We ran rev-vdW-DF2 on La₄PAsBiSb (space group P2/m, no. 10) and found that its density of states within about 0.2 eV of the Fermi energy is 0.144 states/eV per atom.
We ran r2SCAN+rVV10 on W₃VCN (space group Imm2, no. 44) ((010)-plane biaxial strain: +1.5%) and found that its density of states within about 0.2 eV of the Fermi energy is 0.387 states/eV per atom.
When h-BN (-0.5% strain applied along the [11-20] axis) is calculated with DD-RSH-CAM, the calculated band gap is 6.58 eV. Measurements on unstrained BN (hexagonal, P63/mmc) find a band gap of 5.97 eV (bulk).
We ran HSE06 on Pb2SiGe3 (space group Cm) and found that its density of states within about 0.2 eV of the Fermi energy is 0.046 states/eV per atom.
We ran GGA-PBEsol on CdZn₃S₃Te (space group Cm, no. 8) (+3% strain applied along the [100] axis) and found that its energy relative to the unstrained structure is 4.255 meV per atom and its uniaxial stress (tension positive) is 2.035 GPa.
We ran HSE06 on Gd2Si2O7 (space group C2/m) and found that its lowest optical-branch frequency at the BZ center (negative for an imaginary mode) is 78.11 cm-1.
When BeMg3SeS3 (space group Cm) is calculated with r2SCAN+D3(BJ), the me* is 0.31 m_e.
We ran GGA-PBEsol on LaAu₂Ge₂ (space group I4/mmm, no. 139) and found that its room-temperature resistivity is 24.1 micro-ohm cm.
When Zn₃Cd₃Se₂Te₄ (space group P3m1, no. 156) is calculated with r²SCAN, the reciprocal of the direction-averaged inverse hole effective mass is 0.270 m_e.
We ran GGA-PBEsol on TiO₂(B) (space group C2/m, no. 12) (+1.5% strain applied along the [001] axis) and found that its atomic volume is 11.9 Å3/atom. Measurements on unstrained TiO2 (P42/mnm) find a volume of 10.41 Å³/atom (diffraction).
We ran GGA-PBEsol on Sc₂RuAl (space group Fm-3m, no. 225) and found that its room-temperature resistivity is 19.8 micro-ohm cm.
We ran PET-OMAD-S (machine-learned potential) on InGaZnO4 (space group R3m) (at 2.5 GPa) and found that its atomic volume is 11.5 Å3/atom.